First-principles data

According to BLYP, Ta2VO6 (space group P4_2/mnm, No. 136) (spins ferromagnetic) has a largest spin moment on one atom of 1.829 μB. According to PBE+U, PbCr3O7 (space group P2_1/m, No. 11) has a largest spin moment on one atom of 2.600 μB. At the PBEsol level, a sheet of CrFeBr6 (+0.8% biaxial strain in its plane) (remark: not the ground state) shows a largest spin moment on one atom of 3.760 μB, an energy relative to the unstrained cell of 0.528 meV/atom and a mean in-plane stress, positive in tension of 0.267 N/m. According to PBE, Co2Ag2AlAs (space group P3m1, No. 156) (+1.5% uniaxial strain along [0001]) (remark: doubtful) has a largest spin moment on one atom of 0.016 μB. According to rVV10, Ge2VAsS5 (space group P3m1, No. 156) (on the lattice of Ge2VSbS5) has a largest spin moment on one atom of 1.797 μB. At the PBE level, barium iron tantalate (space group Fm-3m, No. 225) shows a largest spin moment on one atom of 3.994 μB. According to PBE+U, Na3BiMn2O6 (space group Fddd, No. 70) has a largest spin moment on one atom of 4.600 μB. At the HSE06 level, MoReTe4 (space group P-6m2, No. 187) (at 2 GPa) shows a largest spin moment on one atom of 0.939 μB. According to r2SCAN, Sr2CuFeF9 (space group P2_1, No. 4) has a largest spin moment on one atom of 4.260 μB. According to LDA, Tm4MgHgS8 (space group F-43m, No. 216) (on the lattice of Tm4CdHgS8) has a largest spin moment on one atom of 1.595 μB. At the r2SCAN level, Rb2Fe3Ge5O14 (space group P-1, No. 2) shows a largest spin moment on one atom of 3.690 μB. According to PBE, GdCuSn (space group P6_3mc, No. 186) (+1% uniaxial strain along [1-100]) has a largest spin moment on one atom of 6.806 μB, an energy relative to the unstrained cell of 0.693 meV/atom and a uniaxial stress, positive in tension of 1.136 GPa. Measurements on unstrained GdCuSn (P63mc) find an ordered moment of 6 μB (polycrystal, for Gd, 4 K, neutron powder diffraction). At the PBEsol0 level, spinel nickel germanate (+0.75% biaxial strain in the (001) plane) shows a largest spin moment on one atom of 1.702 μB. Experimentally, unstrained Ni2GeO4 (spinel, Fd-3m) has an ordered moment of 2.2 μB (for Ni, neutron diffraction). According to PBEsol, ordered Ru2Ge0.5Si0.5 (space group P-6m2, No. 187) (at 4 GPa) (remark: doubtful) has a largest spin moment on one atom of 0.254 μB. According to optB86b-vdW, lanthanum chromite (space group Pm-3m, No. 221) (remark: not the ground state) has a largest spin moment on one atom of 2.633 μB. Experimentally, LaCrO3 (perovskite, Pnma) has an ordered moment of 2.8 μB (for Cr). At the PBE level, Cr11MnAs7 (space group Pm) shows a largest spin moment on one atom of 2.820 μB. At the PBE level, Ce2ZnZrO6 (space group Fm-3m) shows a largest spin moment on one atom of 0.982 μB. At the LAK level, Mn2SSe (space group P-6m2) (-1% uniaxial strain along [1-100]) shows a largest spin moment on one atom of 4.127 μB. At the PBE+U level, VBi2FeO6 (space group C2/c) shows a largest spin moment on one atom of 3.720 μB. At the PBE+U level, RbTlMnO4 (space group P1, No. 1) shows a largest spin moment on one atom of 1.070 μB. At the PBEsol level, tetragonal PbVO3 (spins alternating (110) planes) shows a largest spin moment on one atom of 0.624 μB and an energy relative to the ferromagnetic start of -16.33 meV per V atom. At the PBE+U level, MnAl2F9 (space group Cmcm) shows a largest spin moment on one atom of 3.800 μB. According to LDA, an atomically thin sheet of VSnSe4 (+2% uniaxial strain along a shortest lattice vector) (remark: doubtful) has a largest spin moment on one atom of 0.001 μB. According to PBEsol, Ba2VNbO6 (space group P4/mmm) (-0.75% uniaxial strain along [001]) (remark: doubtful) has a largest spin moment on one atom of 1.338 μB. At the PBE+U level, Mg4InFeO7 (space group P6_3/mmc, No. 194) shows a largest spin moment on one atom of 4.320 μB. According to r2SCAN, K2Fe3O4 (space group C2/c) has a largest spin moment on one atom of 3.540 μB. At the HSE06 level, Sn2SbVO6 (space group Pmm2) shows a largest spin moment on one atom of 0.717 μB. According to HSE06, Pb2MnHgO4 (space group P4/mmm, No. 123) (at 5 GPa) has a largest spin moment on one atom of 2.902 μB. At the r2SCAN level, Tl2NiFeF7 (space group Imma, No. 74) shows a largest spin moment on one atom of 4.250 μB. At the r2SCAN level, TiBiSc2O6 (space group R3, No. 146) (on the lattice of TiBiFe2O6) shows a largest spin moment on one atom of 0.471 μB. At the r2SCAN level, K2MnHgF6 (space group I4/mmm) shows a largest spin moment on one atom of 4.520 μB. According to PBE, FeIr (space group R-3m) (-1.5% biaxial strain in the (0001) plane) has a largest spin moment on one atom of 2.535 μB.